Simulation summary

crystal  space group  case  lab value  functional  theoretical band gap [eV]
SSe5Sn3  P3m1  -  SSe5Sn3 (alloy, P-3m1): optical gap = 1.41 eV (300 K, piezoreflectance)  GGA-PBEsol  0.4
SeTeW  -  nanosheet  -  GGA-PBEsol  1.5
tantalum pentoxide  Cmmm  -  Ta2O5 (phase not stated): band gap = 3.9 eV  HSE06@PBE  3.9
GeHgLi2O4  C222_1  uniaxial strain ε = +3% along [010]  -  HSE06@PBE  2.9
wurtzite aluminum nitride  P6_3mc  -  band gap = 6.2 eV (wurtzite, 298 K)  HSE  5.4
BrFNa  I4/mmm  -  -  LDA  0.5
O6Pb2SnZr  Pmm2  -  -  vdW-DF-cx  2.5
Pb3Zr2TiO9  Amm2  -  -  PBE0  4.6
Ag2K3O2Rb3  P-4m2  -  -  PBE0  1.8
CsNaSe  P4/nmm  -  -  PW91  1.5
niobium pentoxide  P2_1/m  uniaxial strain ε = -1.2% along [100]  Nb2O5 (phase not stated): band gap = 3.4 eV (n-type)  HSE06@PBE  4.6
IInTe  -  nanosheet  -  HSE06@PBE  2.7
BiSb3Se3Te3  R3m  uniaxial strain ε = -0.8% along [100]  -  SCAN  0.2
B2GaN2Sb  Cm  external pressure of 2 GPa  -  LDA+SOC  0.0
BiKO2  R-3m  -  -  r²SCAN  1.2
alumina  R3m  -3% equibiaxial strain in (0001)  unstrained Al2O3 (α, R-3c): band gap = 8.8 eV (300 K)  PBE0@PBE  7.0